Simulation summary

- orthorhombic SiO$_{2}$ (Pbca, orthorhombic): DFT-PBEsol mean atomic volume 8 Å3/atom [lab value: SiO2 (P3221): volume 12.56 Å³/atom (diffraction)]
- orthorhombic HfSnO$_{4}$ (Cmmm, orthorhombic): rSCAN mean atomic volume 12 Å3/atom
- orthorhombic InAlPAs (Pmm2, orthorhombic), -1% uniaxial strain parallel to [100]: DFT-PBEsol mean atomic volume 24 Å3/atom
- monoclinic MgZn$_{2}$O$_{3}$ (Cm, monoclinic): DFT-PBE mean atomic volume 12 Å3/atom
- Cr3C2N (P-62m), -0.8% biaxial strain in the (0001) plane: AM05 (remark: doubtful) mean atomic volume 8 Å3/atom
- CuAu-I ordered InGaAs$_{2}$ (P-4m2, tetragonal): PET-MAD-S 1.6+D3(BJ) (machine-learned potential) mean atomic volume 25 Å3/atom
- tetragonal Al$_{2}$PAs (P-4m2, tetragonal), P-4m2 chemical order, 67% hetero-pairs: DFT-PBEsol mean atomic volume 22 Å3/atom
- L12 Pt3Ga (Pm-3m), +4.5% uniaxial strain along [001]: DFT-PBE mean atomic volume 16 Å3/atom [lab value: unstrained Pt3Ga (P4/mbm): volume 14.76 Å³/atom (diffraction)]
- cubic Ba$_{2}$ZrTiO$_{6}$ (Fm-3m, cubic), R3m before relaxation: rigid-ion Morse (force field) mean atomic volume 14 Å3/atom
- cubic perovskite PbSnO$_{3}$: MS2 mean atomic volume 13 Å3/atom [lab value: PbSnO3 (Fd-3m): volume 15.39 Å³/atom (diffraction)]
- rock-salt HfN (Fm-3m, cubic): PBE+rVV10L mean atomic volume 12 Å3/atom [lab value: volume 11.53 Å³/atom (diffraction)]
- 8H-SiC (P63mc), +2% biaxial strain in the (0001) plane: PET-OMAD-S (machine-learned potential) mean atomic volume 11 Å3/atom [lab value: unstrained SiC (8-layer polytype, P63mc): volume 10.34 Å³/atom (diffraction)]
- orthorhombic ZrNbMn (Imma, orthorhombic): DFT-PBE mean atomic volume 17 Å3/atom
- tetragonal NaAgB$_{2}$S$_{4}$ (I422, tetragonal): PET-OMat-S (machine-learned potential) mean atomic volume 17 Å3/atom
- hexagonal Ta$_{4}$AlC$_{3}$ (P6$_{3}$/mmc, hexagonal), ε$_{biax}$ = -2.4% in the (0001) plane: CHGNet 0.3.0 (machine-learned potential) mean atomic volume 13 Å3/atom [lab value: unstrained Ta4AlC3 (P63/mmc): volume 12.64 Å³/atom (293 K, diffraction)]
- CsCl-type LaHg (Pm-3m): DFT-PBEsol (remark: doubtful) mean atomic volume 28 Å3/atom [lab value: volume 28.85 Å³/atom (diffraction)]